formula	symmetry	case	theory	remark	result	lab value
LiCoGe	No. 194	-	r²SCAN	-	volume 12.1 A^3/atom	-
LiTl₉Mn₃F₂₄	No. 25	-	r2SCAN+U	-	enthalpy of formation -2.30 eV/atom	-
Sr₂EuTaO₆	No. 148	-	r²SCAN	the magnetic order is undecided	maximum on-site magnetic moment 5.92 Bohr magnetons; saturation magnetization 0.48 T; E(lowest non-FM order) − E(FM) 1 meV per magnetic atom	-
LiTlCoS2	P21/c	-	r²SCAN	-	magnetic moment per atom 0.00 μB per atom	-
BaBe(BF4)F3	P21	-	r²SCAN	-	magnetic moment per atom 0.00 μB per atom	-
CaBiO₂Br	No. 11	-	HSE06	-	calculated band gap 4.51 eV	-
La₂CoNiZn₂	No. 26	-	PBE	-	shear modulus 19.1 GPa; tensile modulus 52 GPa	-
Ba₃TiTc₂O₉	No. 38	-	r2SCAN linear response, mean field	-	Néel temperature in the mean-field approximation (linear response) 1146 K	-
aluminum antimonide (AlSb)	No. 216	gap: HSE06, wavelength: 589, thickness: 500	r2SCAN+rVV10	-	calculated E_P at the smallest direct gap 17.72 eV	-
cubic tricobalt tetroxide	-	-	r²SCAN	-	maximum on-site magnetic moment 2.34 Bohr magnetons; saturation magnetization 0.00 T; E(lowest non-FM order) − E(FM) -22 meV per magnetic atom	ordered moment 3.25 μB (for Co, 4.2 K, Co2+ site)
KCr2Cl5	P4/mmm	-	PBE	-	volume 33.0 A^3/atom	-
Nd₂IrP₂	No. 194	-	r²SCAN	-	mass density 8.09 g/cm³; formation energy ΔE_cp relative to the most competing phases 94 meV/atom; electronic density of states at the Fermi level N(E_F) 0.50 per eV per atom	-
calcium strontium orthosilicate (SrCaSiO₄)	No. 62	-	r²SCAN	-	volume 14.6 A^3/atom	SrCaSiO4 (Pna21): volume 13.21 Å³/atom (diffraction)
Sm₂Rh₂Pb	No. 127	-	r²SCAN	4f moments left out	magnetic moment per atom 0.00 μB per atom	-
LiNbN₂	No. 166	-	HSE06	-	calculated band gap 1.80 eV	-
Li14N5	C2	-	r²SCAN	-	enthalpy of formation -0.40 eV/atom	-